Crystal, Space group, System, Method, Remark, Result, experiment
WCo, Pm-3m, -, DFT-PBEsol, -, magnetic moment 0.00 μB/atom, -
InGaAl2O6, R3, -3% uniaxial strain along [11-20], MACE-MPA-0 (machine-learned potential), -, "energy relative to the unstrained cell 7.908 meV/atom; uniaxial stress, positive in tension -8.394 GPa", -
InAlP2, P3m1, +1% biaxial strain in the (0001) plane, DFT-PBE, -, volume 23.9 Å³/atom, -
ilmenite-type MnSnO3, -, at 9 GPa, DFT-PBEsol, -, change in volume -5.150 %, -
W2TaReS8, P-6m2, -1% uniaxial strain along [11-20], PBE+D3(BJ), -, theoretical band gap 0.00 eV, -
MoTe2, -, "nanosheet, +3.6% biaxial strain in its plane", DFT-PBE, without LO-TO splitting, highest zone-center phonon 278 cm-1, -
Ga2B2N3As, Pmm2, at 3 GPa, DFT (LDA), doubtful: the gap is so narrow that the bands may be inverted, hole mass (harmonic mean over directions) 1.033 m_e, -
SnBr2, Pnma, -3.6% biaxial strain in the (001) plane, GLLB-SC, -, hole mass (harmonic mean over directions) 1.079 m_e, -
HfZr3O8, C2/c, -, DFT-PBE, -, electron effective mass 0.88 m_e, -
HfWO4, P4/mmm, +2% biaxial strain in the (110) plane, DFT-PBE, -, volume 10.9 Å³/atom, -
NbSn2S6, P-3m1, -, rVV10, without LO-TO splitting, highest zone-center phonon 349 cm-1, -
InGa5As6, P3m1, -1% uniaxial strain along [0001], PBEsol0, -, theoretical band gap 1.57 eV, -
SnSi3O8, C2/m, "+1% biaxial strain in the (100) plane, other dimensions held", DFT-PBE, -, "hole mass (harmonic mean over directions) 1.391 m_e; energy relative to the unstrained cell 3.201 meV/atom; mean in-plane stress, positive in tension 6.128 GPa", -
Mg4Zn3O7, Imm2, +2% biaxial strain in the (010) plane, MACE-MPA-0+D3(BJ) (machine-learned potential), -, "energy relative to the unstrained cell 6.395 meV/atom; mean in-plane stress, positive in tension 5.081 GPa", -
beta-Zn2P2O7, C2/m, -, DFT-PBE, -, mean distance from the P site to its 4 nearest neighbours 1.560 Å, -
RuPdNi2Ge4, Pm, -, DFT-PBEsol, -, volume 14.2 Å³/atom, -
Sc2BiAlO6, R3, -, GW (G₀W₀@PBE), -, theoretical band gap 3.70 eV, -
anatase TiO2, I4_1/amd, -, DFT-HSE06, -, theoretical band gap 3.64 eV, "band gap 3.3 eV (anatase, 298 K, stated as direct)"
KScO2, R-3m, +1.6% biaxial strain in the (0001) plane, DFT-PBE, doubtful, energy relative to the unstrained cell 5.291 meV/atom, -
double perovskite Ba2MnMoO6, -, -, PBE+U, -, volume 14.2 Å³/atom, volume 13.69 Å³/atom (diffraction)
NiFe, P2/m, +0.75% shear strain between [100] and [010], MACE-MPA-0 (machine-learned potential), -, energy relative to the unstrained cell 0.172 meV/atom; shear stress 0.644 GPa, -
InGa2AlSb4, R3m, "+3% biaxial strain in the (0001) plane, other dimensions held", PET-MAD-S 1.6 (machine-learned potential), -, "energy relative to the unstrained cell 18.67 meV/atom; mean in-plane stress, positive in tension 3.076 GPa", -
Sr2Cl2BrI, R3m, +1.2% biaxial strain in the (0001) plane, DFT-PBE, -, volume 35.7 Å³/atom, -
TbCo2Ni3, Cmmm, "+2% biaxial strain in the (100) plane, other dimensions held", PET-OMat-S (machine-learned potential), -, "energy relative to the unstrained cell 10.11 meV/atom; mean in-plane stress, positive in tension 5.677 GPa", -
MgAl2, Fd-3m, -0.75% biaxial strain in the (001) plane, DFT-PBE, -, volume 18.8 Å³/atom, -
In3GaBi4, P-43m, -, PET-OMat-S (machine-learned potential), -, volume 38.8 Å³/atom, -
MoZrTiN3, P3m1, -, DFT-PBEsol, -, density of states within about 0.2 eV of the Fermi level 0.488 states/eV per atom, -
ZrSnTe, P4/nmm, -, PBE+D3(BJ), doubtful, density of states within about 0.2 eV of the Fermi level 0.242 states/eV per atom, -
Li2CuO2, C2/c, -, SevenNet-0 (machine-learned potential), -, shear modulus (Hill average) 24.55 GPa; Young's modulus (Hill average) 64.88 GPa; highest zone-centre vibration of the computed cell 547.4 cm⁻¹; energy relative to the Immm order 116.3 meV/atom, -
Sc2AlB3N6, P-6, -, PET-OMAD-S+D3(BJ) (machine-learned potential), -, volume 11.5 Å³/atom, -
simple cubic Sb, -, -, PET-OMat-S (machine-learned potential), -, volume 29.6 Å³/atom, volume 31.55 Å³/atom (diffraction)
NaLiNb2O6, R3, at 6 GPa, DFT-PBEsol, -, volume 10.8 Å³/atom, -